Compound	Space group	Case	experiment	Functional	Remark	Result
Ba3Si2Te6	R-3c, rhombohedral	-	-	HSE	-	calculated min. direct gap 2.60 eV; bandgap calculated with spin–orbit coupling (SOC) 2.32 eV; volumetric mass density 4.72 g/cm^3; energy above the lowest-energy combination of other phases -3 meV per atom
Sc4SiTe3	P2/c, monoclinic	(011) face	-	r²SCAN	-	surface energy 0.70 J/m²
RbSr4BiCu2O8	P-1, triclinic	-	-	r²SCAN	-	bulk elastic modulus 51 GPa
La4CuAu2As8	P1	neutral Cu vacancy, Cu-rich	-	r²SCAN	-	ΔEf 0.64 eV
calcium ferrite-type CaAl2O4	-	-	-	HSE	-	calculated Eg 6.76 eV
Cu2MgI4	I-42m, tetragonal	(100) face	-	r2SCAN+rVV10	-	surface energy 0.24 J/m²
MgZn2-type ScTc2	-	-	-	r²SCAN	-	shear modulus G 33 GPa; elastic modulus 93 GPa
CsLaY2F10	I4/mmm, tetragonal	-	-	HSE	-	calculated Eg 9.30 eV
NdPt	Pnma, orthorhombic	-	NdPt (Cmcm): volume 23.51 Å³/atom (diffraction)	r²SCAN	-	volume per atom 24.1 Å³/atom
NiIrP	P4/nmm	-	-	r²SCAN	-	volume per atom 13.1 Å³/atom
Tl3TaS4	I-43m	-	volume 28.20 Å³/atom (diffraction)	r²SCAN	-	volume per atom 29.1 Å³/atom
NaGaTe2	P1, triclinic	spin-unpolarized	-	r²SCAN	-	volumetric mass density 4.37 g/cm^3; cohesive energy 2.77 eV atom⁻¹
ordered Mg0.25Cd0.75Te	I-42m, tetragonal	(102) face	-	the study of adsorption in HSE06+D4 (starting from r2SCAN's structures)	-	oxygen adsorption energy E_ads at the HSE06-D4 level 1.49 eV; sulfur adsorption energy E_ads at the HSE06-D4 level 0.37 eV; HSE06-D4 adsorption energy of O relative to that of S 1.11 eV
Mo2Al3Si	C2, monoclinic	-	-	r²SCAN	-	volumetric mass density 5.69 g/cm^3; energy above the lowest-energy combination of other phases 83 meV per atom; cohesive energy 4.76 eV atom⁻¹; Fermi-level density of states 0.34 per eV per atom
Ag2NiAlO4	P2/m, monoclinic	-	-	r²SCAN	the magnetic order is undecided	magnetic moment per atom 0.12 μB/atom
BaHoCuTe3	Cmcm, orthorhombic	-	-	HSE	4f levels left out	calculated Eg 1.20 eV
Na2GaF5	Cmcm, orthorhombic	-	-	DD-r2SCANH with spin-orbit coupling	-	calculated Eg 12.66 eV
BiHf4Zr3O16	P1, triclinic	-	-	r²SCAN	-	bulk elastic modulus 192 GPa
Sr3WN4	Pmn2_1, orthorhombic	-	-	r2SCAN+rVV10	-	volume per atom 19.2 Å³/atom
NaTa6Ga2C5	P3m1, trigonal	-	-	r²SCAN	-	E_form -0.53 eV atom⁻¹
Cs3Ir8O16	C2/m, monoclinic	-	-	r²SCAN	-	surface energy weighted by Wulff facet area fractions 0.41 J/m²; Wulff area fraction of the main facet family 71 %; equilibrium crystal shape (ECS) flatness 4.75; Wulff shape elongation 1.05; formation energy ΔEf for a 5 nm crystallite -0.874 eV atom⁻¹
Sr2ScTaSi2O10	P-1, triclinic	(110) face, against: GaN	-	band alignment (HSE06, as a correction to r2SCAN)	-	barrier height for electron injection from GaN (HSE06) 1.11 eV; HSE06 hole injection barrier from GaN 1.25 eV; HSE06 barrier min(Φe, Φh) for injection from GaN at the most stable surface 1.11 eV
Ge2SiS6	Ibam, orthorhombic	-	-	HSE	-	magnetic moment per atom 0.00 μB/atom
Sr3InN3	P6_3/m, hexagonal	-	-	HSE	-	calculated Eg 1.16 eV